Computed values

[PBE] GeZrO4 [P-4m2] (remark: without LO-TO splitting): highest zone-center phonon frequency = 678 cm-1; vs observed: GeZrO4 (I41/a): highest zone-centre phonon 802 cm⁻¹ (powder, Raman spectroscopy)
[SevenNet-0 (machine-learned potential)] titanium(IV) oxide(B), +3.6% uniaxial strain along [010]: volume = 12.4 Å³/atom; vs observed: unstrained TiO2 (P42/mnm): volume 10.38 Å³/atom (diffraction)
[MACE-MPA-0 (machine-learned potential)] fcc lanthanum(III) hydride (remark: without LO-TO splitting): highest zone-center phonon frequency = 955 cm-1
[PET-OMat-S (machine-learned potential)] CsBaI3 [Pnma]: formation energy = -1.85 eV/atom
[r²SCAN] rock-salt titanium(III) nitride [Fm-3m], +4.5% shear strain between [001] and [110]: lowest optical phonon at the zone centre (negative if imaginary) = 513.5 cm⁻¹
[PBE] tetragonal Cu6RuPdN2 [P4/mmm]: density = 8.732 g/cm³, mean distance to the nearest neighbour = 2.103 Å, lattice constant a = 3.888 Å, lattice constant c = 7.761 Å, mean distance from the Cu site to its 2 nearest neighbours = 1.943 Å
[PBE] Sc2InBN4 [R-3m]: calculated smallest direct gap = 1.988 eV
[PBE] SrCaZr2O6 [P4/mmm]: calculated band gap = 3.30 eV
[PW91] rock-salt LaP [Fm-3m]: volume = 27.7 Å³/atom; vs observed: volume 27.18 Å³/atom (diffraction)
[PET-OMAD-S (machine-learned potential)] rhombohedral CsRbClI [R3m]: lowest optical phonon at the zone centre (negative if imaginary) = 49.50 cm⁻¹
[PBEsol] orthorhombic ZrVW [Imma], +1.2% biaxial strain in the (010) plane: calculated band gap = 0.00 eV
[HSE06@PBE] trigonal Pb3SSe2 [P-3m1]: calculated smallest direct gap = 0.566 eV